crystal & symmetry & case & lab value & method & remark & result \\
\hline
MnCoPd & I4mm & - & - & DFT-PBEsol & - & average DOS within approximately ±0.4 eV of the Fermi level 1.132 states/eV per atom; maximum local spin moment 2.874 μ_B \\
Co$_{2}$FeAl & Cmcm & - & CoFe0.5Al0.5 (Pm-3m): ordered moment = 2.68 μB (film, 10 nm, for Fe, 300 K, XMCD sum rules) & DFT-PBE & - & average DOS within approximately ±0.4 eV of the Fermi level 0.457 states/eV per atom; spin polarization ratio near the Fermi energy 1.23 %; maximum local spin moment 2.742 μ_B \\
Pb$_{3}$SnTi$_{2}$O$_{9}$ & P4/mmm & - & - & HSEsol & - & computed lowest direct bandgap 2.946 eV \\
2H-WSe$_{2}$ & - & - & volume = 20.26 Å³/atom (diffraction) & optB88-vdW & - & atomic volume 21 A^3/atom \\
K$_{2}$HgSiSe$_{4}$ & I$\bar{4}$ & - & - & PBE+D3(BJ)+U & - & electron effective mass 0.31 m₀ \\
CrFeO$_{3}$ & R32 & (11$\bar{2}$0)-plane biaxial strain: +2.25%, cell clamped out of plane & - & rigid-ion Morse (force field) & - & E(ε) − E(0) 15.31 meV per atom; mean biaxial stress (tension positive) 10.75 GPa \\
SnS & - & 2D sheet, under an in-plane biaxial strain of +1.5% & - & DFT (LDA) & - & electron effective mass 0.17 m₀ \\
2H-AlP & - & - & AlP (F-43m): static permittivity = 9.8 (compilation) & PBE+D3 & - & low-frequency dielectric constant 10 \\
RbKLa$_{2}$Te$_{4}$ & C2/m & +1.5% axial strain in the [001] direction & - & MACE-MPA-0 (machine-learned potential) & - & E(ε) − E(0) 1.270 meV per atom; σ (uniaxial, tension positive) 0.666 GPa \\
Cs$_{2}$HgBr$_{4}$ & P2$_{1}$ & - & - & HSE06@PBE & - & computed lowest direct bandgap 3.546 eV \\
NaMgP & P6$_{3}$mc & - & - & PBE0 & - & computed bandgap 2.3 eV \\
Sc$_{2}$In$_{3}$AlN$_{6}$ & Fmmm & shear strain of +2.25% between the [010] and [001] directions & - & DFT-r2SCAN & - & E(ε) − E(0) 2.871 meV per atom; shearing stress 3.504 GPa \\
ZrTiSn$_{2}$Se$_{8}$ & P2/m & - & - & PBE+D3(BJ) & - & average DOS within approximately ±0.4 eV of the Fermi level 0.303 states/eV per atom \\
TaCrC$_{2}$ & R$\bar{3}$m & with the lattice vectors of TaWC$_{2}$ & - & DFT-PBEsol & - & average nearest-neighbor distance 2.177 Å; average Cr-site bond length (6 nearest neighbors) 2.158 Å \\
HgIn$_{2}$Te$_{4}$ & Fmm2 & - & HgIn2Te4 (I-4): volume = 33.81 Å³/atom (diffraction) & DFT-PBEsol & - & atomic volume 34 A^3/atom \\
Ga$_{3}$P$_{2}$As & P3m1 & - & - & DFT-r2SCAN & - & min. optical phonon freq. at Γ (imag. as negative) 66.65 1/cm; mean high-frequency relative permittivity 9.977 \\
CrAsPO$_{7}$ & P2$_{1}$ & - & - & DFT-r2SCAN & - & net spin moment 0.2 μB/atom \\
SrLa$_{2}$P$_{2}$Cl$_{2}$ & Cc & (001)-plane biaxial strain: +1%, cell clamped out of plane & - & HSE06@PBE & - & computed lowest direct bandgap 1.972 eV \\
BaMg4La & F-43m & - & - & DFT-PBEsol & - & average DOS within approximately ±0.2 eV of the Fermi level 0.918 states/eV per atom \\
cubic perovskite NaTaO$_{3}$ & - & at 8 GPa & NaTaO3 (Pnma) at ambient pressure: density = 7.127 g/cm³ (single crystal); NaTaO3 (perovskite, Pm-3m) at ambient pressure: a = 3.88 Å & DFT (LDA) & - & length of lattice vector a 3.881 Å; crystal density 7.158 g cm⁻³; average nearest-neighbor distance 2.101 Å; shortest Ta nearest-neighbour distance 1.940 Å; distance from tantalum to the furthest atom in its first coordination sphere 1.940 Å; volumetric strain -3.324 % \\
GeFe$_{2}$O$_{4}$ & I$\bar{4}$2m & - & - & DFT-PBE & not the ground state & net spin moment 1.1 μB/atom \\
K2NaMoF6 & Fm-3m & - & - & WC & - & net spin moment 0.3 μB/atom \\
InGa3P4 & R3m & +2.4% uniaxial strain along [1-100] & - & DFT (LDA) & - & harmonic mean of the directional hole effective masses 0.195 m₀; E(ε) − E(0) 4.715 meV per atom; σ (uniaxial, tension positive) 2.992 GPa \\
CaPbSn$_{2}$O$_{6}$ & Pmm2 & with the lattice vectors of CaPbZr$_{2}$O$_{6}$ & - & DFT-r2SCAN & - & average nearest-neighbor distance 2.144 Å; average Sn-site bond length (6 nearest neighbors) 2.098 Å \\